| compound | space group | case | theory | remark | result | expt. |
|---|---|---|---|---|---|---|
| AlB3N3P | R3m | - | DFT-PBEsol | without LO-TO splitting | highest Γ-point phonon frequency 1145 cm⁻¹ | - |
| Cu<sub>2</sub>Sc<sub>2</sub>STe<sub>3</sub> | C2 | - | DFT-HSE06 | - | V/N 24 A^3/atom | - |
| Hf<sub>3</sub>PbO<sub>8</sub> | Immm | - | DFT-r2SCAN | doubtful: the cell and its end members may not have kept one structure | enthalpy of mixing ΔH<sub>mix</sub> from the P42/mnm end members PbO<sub>2</sub> and HfO<sub>2</sub> 20.77 meV per atom | - |
| CuCdAs | P6<sub>3</sub>mc | - | DFT (LDA) | - | density of states within about 0.2 eV of the Fermi energy 0.152 states/eV per atom | - |
| TaPd<sub>2</sub> | Immm | -2.25% uniaxial strain along [001] | DFT-r2SCAN | - | density of states within about 0.2 eV of the Fermi energy 0.562 states/eV per atom; Fermi velocity averaged over the Fermi surface 5.469 10⁵ m/s; E(ε) − E(0) 6.325 meV per atom; uniaxial normal stress (compression negative) -6.050 GPa | - |
| BaSrSbI | R3m | - | DFT-HSE06 | - | electron effective mass m* 0.41 m0 | - |
| La2PtCu | Amm2 | - | r²SCAN+SOC | - | computed energy band gap 0.0 eV | - |
| TiCoPtAl | I-4m2 | - | DFT-HSE06 | - | bulk modulus B 208 GPa | - |
| InSc2Hf | P4/mmm | - | PET-MAD-S 1.6 (machine-learned potential) | doubtful: it relaxed to a cell whose proportions differ from the given one's by over 8% | bulk modulus B 63 GPa | - |
| AgAu | P4/nmm | on the lattice of AgIn | DFT-HSE06 | doubtful | Fermi velocity averaged over the Fermi surface 11.53 10⁵ m/s | - |
| Ca<sub>2</sub>RuIrGaSi | Pmm2 | +4.5% shear strain between [010] and [100] | PET-MAD-S 1.6 (machine-learned potential) | without LO-TO splitting | highest Γ-point phonon frequency 364 cm⁻¹ | - |
| WNbMo4 | P-3m1 | - | DFT-r2SCAN | - | unit cell dimension a 4.492 Å; lattice parameter c 5.499 Å; theoretical density 11.41 g cm⁻³; mean nearest-neighbour (NN) spacing 2.737 Å | - |
| CaReF<sub>6</sub> | R-3 | - | DFT-PBEsol | - | C<sub>44</sub> 11.91 GPa; largest on-site spin moment 1.702 Bohr magnetons; ν<sub>VRH</sub> 0.013; isotropic aggregate V<sub>P</sub> 2.290 km/s; transverse sound velocity v<sub>t</sub> of the polycrystalline aggregate 1.609 km/s; θ<sub>D</sub> from the mean sound velocity 198.1 K | - |
| Zr<sub>4</sub>Si<sub>2</sub>CN | P-3m1 | - | DFT-r2SCAN | - | wavenumber of the lowest-lying optical phonon at the Brillouin zone centre (negative if imaginary) 86.10 cm⁻¹ | - |
| Na2MoBr6 | R-3 | - | PBEsol+SOC | - | density of states within about 0.2 eV of the Fermi energy 0.597 states/eV per atom; largest on-site spin moment 1.686 Bohr magnetons; magnitude of the largest atomic orbital magnetic moment 0.151 Bohr magnetons | - |
| L12 NbRu3 | Pm-3m | -1.6% biaxial strain in the (111) plane | rMS-RPBEl | - | density of states within about 0.2 eV of the Fermi energy 1.021 states/eV per atom; Fermi velocity averaged over the Fermi surface 5.140 10⁵ m/s; E(ε) − E(0) 15.26 meV per atom; ⟨σ<sub>∥</sub>⟩ (tension positive) -10.57 GPa | - |
| HfS3 | P21/m | +5.4% shear strain between [100] and [010] | HSE06+D3 | - | computed direct gap E<sub>g</sub>,dir 1.736 eV; E(ε) − E(0) 6.944 meV per atom; τ 2.008 GPa | HfS3 (monoclinic ZrSe3-type, P21/m): smallest direct gap 2.3 eV (nanostructure, UV-vis-NIR absorption) |
| LiPd<sub>2</sub>Au<sub>9</sub> | P-3m1 | - | DFT-r2SCAN | - | theoretical density 16.50 g cm⁻³; mean nearest-neighbour (NN) spacing 2.848 Å; unit cell dimension a 5.713 Å; lattice parameter c 7.095 Å; average distance from the Au site to its 12 nearest neighbors 2.870 Å | - |
| Mg<sub>4</sub>SbPN<sub>6</sub> | Cm | - | DFT-r2SCAN | - | low-frequency dielectric constant 9 | - |
| Zr<sub>2</sub>RuZn<sub>2</sub> | I4/mmm | - | DFT-HSE06 | - | computed energy band gap 0.0 eV | - |
| IrPd2Al4 | Cmmm | - | PET-OMat-S (machine-learned potential) | - | bulk modulus B 144 GPa | - |
| Ca<sub>3</sub>SbBrCl<sub>2</sub> | P4/mmm | - | WC | doubtful: it includes the strain energy of another functional's geometry | enthalpy of mixing ΔH<sub>mix</sub> from the Pm-3m end members Ca<sub>3</sub>SbBr<sub>3</sub> and Ca<sub>3</sub>SbCl<sub>3</sub> 3.570 meV per atom | - |
| KBrCl<sub>2</sub> | R-3m | - | DFT (LDA) | - | V/N 36 A^3/atom | - |
| orthorhombic MgSiN<sub>2</sub> | Pna2<sub>1</sub> | +2.4% uniaxial strain along [100] | DFT-r2SCAN | - | V/N 11 A^3/atom | - |
| CaBi<sub>2</sub>O<sub>6</sub> | P-31m | +0.5% biaxial strain in the (0001) plane | DFT-HSE06 | without LO-TO splitting | highest Γ-point phonon frequency 596 cm⁻¹ | - |
| CaZnSi | Cmcm | - | DFT-r2SCAN | - | V/N 21 A^3/atom | - |
| CaLu<sub>2</sub>Au<sub>3</sub> | P4/mmm | - | DFT-PBEsol | - | V/N 22 A^3/atom | - |
| CaTlO<sub>6</sub>I | P312 | - | DFT-r2SCAN | - | theoretical density 6.107 g cm⁻³; mean nearest-neighbour (NN) spacing 1.988 Å; unit cell dimension a 5.474 Å; lattice parameter c 4.896 Å; average distance from the Ca site to its 6 nearest neighbors 2.410 Å | - |
| Nb2MoCu | P4/mmm | - | DFT-HSE06 | - | density of states within about 0.2 eV of the Fermi energy 0.694 states/eV per atom; Fermi velocity averaged over the Fermi surface 4.121 10⁵ m/s | - |
| BaBi2O4 | Cmcm | - | HSE12s | - | wavenumber of the lowest-lying optical phonon at the Brillouin zone centre (negative if imaginary) -183.1 cm⁻¹ | - |
| CdHgZn<sub>2</sub>Se<sub>4</sub> | P-42m | - | PBEsol+U | - | computed direct gap E<sub>g</sub>,dir 0.398 eV | - |
| InGaN2 | R-3m | +1.6% biaxial strain in the (10-10) plane | r²SCANh | - | computed energy band gap 1.6 eV | In0.5Ga0.5N (alloy, wurtzite, P63mc): band gap 1.75 eV (film, 295 K, optical absorption) |